DFT results

At the HSE06 level, NbMoSi$_4$ [C2/m, #12] (under an applied pressure of 6 GPa) (remark: without LO-TO splitting) shows a highest zone-center phonon of 428 cm⁻¹.

According to SevenNet-0 (machine-learned potential), Zr$_2$Co$_2$NiPd [C2/m, #12] has a formation energy of -0.39 eV per atom.

According to r2SCAN, PdAuCuIn [Pmmm] has a formation energy of -0.28 eV per atom.

According to vdW-DF2, BaV$_2$PdO$_8$ [P-3, #147] has a formation energy of -2.37 eV per atom.

At the r2SCAN level, Si$_6$CSn$_2$Ge$_3$ [C2, #5] shows a shortest distance from Ge to its first shell of neighbours of 2.350 Å and a longest distance from Ge to its first shell of neighbours of 2.526 Å.

According to PBEsol, TiNi$_2$Si [P6$_3$/mmc, #194] (using the ScNi$_2$Si cell parameters) has a resistivity from phonons at 300 K (in the basal plane) of 39.17 μΩ cm, a resistivity from phonons at 300 K (along c) of 128.2 μΩ cm, an electron-phonon coupling constant λ of 0.472 and an electrons' mean free path at 300 K of 4.185 nm.

According to HSE06, Mg$_3$GeO [Imma, #74] has a formation energy of -1.12 eV per atom.

At the HSE06 level, Al6P3SbAs2 [Cm] shows a formation energy of -0.58 eV per atom.

According to PET-OMat-S (machine-learned potential), VWRhPt [Pmmm, #47] (+3% [100]/[001] shear strain) has a lowest optical phonon at the zone centre (negative if imaginary) of 86.61 cm⁻¹.

At the PBEsol level, AgCuGa$_2$ [I4/mmm, #139] shows a resistivity times mean free path, ρλ (along c) of 8.199 10⁻¹⁶ Ω m².

At the LDA level, Mn2GeTe4 [I-42m] shows a formation energy of 0.05 eV per atom.

According to PET-OMat-S+D3(BJ) (machine-learned potential), Al3PAs2 [P3m1] (+2.4% biaxial strain in the (0001) plane, other dimensions held) has an energy relative to the unstrained cell of 14.29 meV/atom and a mean in-plane stress, positive in tension of 4.157 GPa.

According to r2SCAN, Ga$_2$TaAsO$_8$ [Cmmm, #65] has a volume of 10.2 Å³ per atom.

At the LDA level, TiAl$_2$ [P6$_2$22, #180] shows a density of states within about 0.2 eV of the Fermi level of 1.230 states/eV per atom.

At the r2SCAN level, Mg$_6$CuGa$_2$ [P-62m, #189] shows a density of states within about 0.2 eV of the Fermi level of 0.352 states/eV per atom.

According to EAM (force field), omega-molybdenum (remark: doubtful: it relaxed to a cell whose proportions differ from the given one's by over 8%) has a lowest optical phonon at the zone centre (negative if imaginary) of -91.65 cm⁻¹.

According to HISS, CaTiPt$_2$Ge [I-4m2, #119] has a volume of 18.8 Å³ per atom.

According to PET-OMat-S (machine-learned potential), InGa$_3$P$_3$Sb [P3m1, #156] (under an applied pressure of 1 GPa) (remark: without LO-TO splitting) has a highest zone-center phonon of 356 cm⁻¹.

At the r2SCAN+D3(BJ) level, Pt$_3$TeSe$_5$ [R3, #146] shows a lowest optical phonon at the zone centre (negative if imaginary) of 94.40 cm⁻¹.

According to PBEsol, Sc$_3$FeO [Pm-3m, #221] has a formation energy of -1.19 eV per atom.

At the r2SCAN level, KSc$_2$FeO$_6$ [R-3, #148] shows a formation energy of -2.50 eV per atom.

According to r2SCAN, GaBNSb [P3m1] (+1.2% biaxial strain in the (0001) plane) has a density of states within about 0.2 eV of the Fermi level of 0.116 states/eV per atom, a resistivity times mean free path, ρλ (mean over directions) of 42.33 10⁻¹⁶ Ω m², a resistivity times mean free path, ρλ (in the basal plane) of 33.83 10⁻¹⁶ Ω m², an energy relative to the unstrained cell of 3.801 meV/atom and a mean in-plane stress, positive in tension of 3.246 GPa.

At the PET-OMat-S (machine-learned potential) level, Al6PAs2Sb3 [P3m1] (+1.5% biaxial strain in the (0001) plane) shows a volume of 26.9 Å³ per atom.

At the r2SCAN level, PdF4 [Fdd2] (remark: doubtful: two programs disagree under PBEsol) shows a lattice constant c of 5.794 Å. As measured, it has a = 9.24, b = 9.339, c = 5.828 Å (diffraction, on the paper's own axes).

According to HISS, LuSbO$_4$ [I4$_1$/a, #88] has a lowest optical phonon at the zone centre (negative if imaginary) of 94.75 cm⁻¹.

At the r2SCAN level, BeCdHgZnS4 [Pm] shows a static dielectric constant of 11.8.

At the r2SCAN level, GaSiO$_3$ [P-31m, #162] shows a formation energy of -2.29 eV per atom.

According to LDA, half-Heusler LaPdBi has a formation energy of -1.01 eV per atom.

At the DD-PBE0 level, GaScAl2N4 [Cm] shows a calculated band gap of 3.18 eV.

At the PBEsol level, CuGePS [R3m, #160] shows a formation energy of -0.26 eV per atom.

According to HSE06, LiInSSe [I2$_1$2$_1$2$_1$, #24] (ε_[100] = +1.5%, uniaxial) has a calculated band gap of 2.90 eV.

At the HSE06+BSE level, rhombohedral boron nitride (uniaxial strain ∥ [11-20]: +3%, transverse dimensions constant) shows a binding energy of the lowest direct exciton of 0.831 eV, an energy of the lowest bright exciton of 5.077 eV and a refractive index at 589 nm with excitons of 2.226. In the lab, unstrained BN (hBN, P63/mmc) shows an exciton binding energy of 149 meV (single crystal, optical absorption and cathodoluminescence). In the lab, unstrained BN (phase not stated) shows a refractive index of 2.14 (ceramic, at 1e+06 nm, at 300 GHz, partly sample-dependent).